First-principles data

## La₂Cu intermetallic (No. 164)
PET-OMat-S (machine-learned potential) results
volume: 30 Å³ per atom

## rocksaline MgMoN₂
rSCAN results
volume: 10 Å³ per atom
experimental value: volume 9.68 Å³/atom (298 K, diffraction)

## open-framework Si (Si24) (No. 63), -0.5% biaxial strain in the (010) plane
DFT-LDA results
volume: 21 Å³ per atom
experimental value: unstrained Si (Fd-3m): volume 20.02 Å³/atom (298 K, diffraction)

## CoNi₃Ga₄Ge₄ (cobalt nickel gallium germanide) (No. 121), -3.6% uniaxial strain along [110]
PET-OMat-S (machine-learned potential) results
volume: 15 Å³ per atom

## full-Heusler MnCo₂Sn, -1.5% uniaxial strain along [110]
HSE06 hybrid DFT results
remark: doubtful
volume: 15 Å³ per atom
experimental value: unstrained MnCo2Sn (Fm-3m): volume 13.57 Å³/atom (diffraction)

## Ta₄Nb₂Mo₃W₃ intermetallic (No. 139)
HSEsol results
volume: 16 Å³ per atom

## TaP (tantalum phosphide) (No. 109), -0.8% uniaxial strain along [110]
PET-MAD-S 1.6+D3(BJ) (machine-learned potential) results
volume: 15 Å³ per atom

## Ca₂Ga₃ intermetallic (No. 71)
SOGGA results
volume: 22 Å³ per atom

## CoAuSn4 (P4/mmm)
r2SCAN meta-GGA results
volume: 22 Å³ per atom

## SiC (No. 12), -2.4% uniaxial strain along [100]
PET-OMat-S (machine-learned potential) results
volume: 11 Å³ per atom
experimental value: unstrained SiC (R3m): volume 10.33 Å³/atom (diffraction)

## Te5Se3O16 (Pm)
SCAN+rVV10 results
volume: 15 Å³ per atom

## Au₄Ge₄Bi₃Sb (No. 156)
BEEF-vdW results
volume: 25 Å³ per atom